DFT results

## zinc-blende BeS (F-43m)
PBE0@PBE results
calculated E<sub>g</sub>: 4.72 eV
experiment: band gap = 5.5 eV

## tetragonal Ag<sub>2</sub>BC<sub>2</sub> (I4/mmm, no. 139), on the lattice of Sc2BC2
DFT (r2SCAN) results
ρλ along the c-axis: 12.04 10⁻¹⁶ Ω m²

## tetragonal Co<sub>2</sub>ZrSi<sub>2</sub> (I4/mmm, no. 139)
PET-OMAD-S (machine-learned potential) results
volume per atom: 13.1 Å^3/atom

## zinc-blende BP (F-43m), +1.5% biaxial strain in the (001) plane
PBE0 results
calculated minimum direct band gap: 4.838 eV
experiment: BP (F-43m): smallest direct gap = 4.25 eV (film, photo- and electroreflectance)

## cubic Na<sub>4</sub>H<sub>3</sub>Cl (Pm-3m, no. 221)
DFT (LDA) results
aggregate compressional wave velocity V<sub>P</sub>: 5.706 km/s
v<sub>t</sub> (polycrystal): 3.444 km/s
Θ<sub>D</sub> (elastic): 447.2 K

## GaAl2P3 (I-4m2)
PET-OMat-S (machine-learned potential) results
volume per atom: 20.9 Å^3/atom

## fluorite-type CoSi<sub>2</sub> (Fm-3m, no. 225)
PET-MAD-S 1.6 (machine-learned potential) results
lowest optical-branch frequency at the BZ center (negative for an imaginary mode): 301.6 cm-1

## tetragonal RuSiO<sub>4</sub> (I4<sub>1</sub>md, no. 109)
DFT (PBEsol) results
bulk elastic modulus: 289 GPa

## tetragonal ordered Sc<sub>0.75</sub>Al<sub>0.25</sub>N (I4/mmm, no. 139), +1% biaxial strain in the (001) plane
DFT (PBEsol) results
remark: doubtful: the gap is so narrow that the bands may be inverted
electron effective mass: 0.22 m_e

## tetragonal Cd<sub>2</sub>BeSeTe<sub>2</sub> (I-4m2, no. 119)
DFT (PBEsol) results
formation energy from the elements: -0.39 eV atom⁻¹

## cubic K<sub>3</sub>Bi, on the lattice of K3Sb
r2SCAN+D3(BJ) results
directionally averaged hole effective mass (harmonic mean): 0.431 m_e

## cubic BaPb<sub>3</sub>Se<sub>4</sub> (Pm-3m, no. 221)
DFT (PBEsol) results
electron effective mass: 0.12 m_e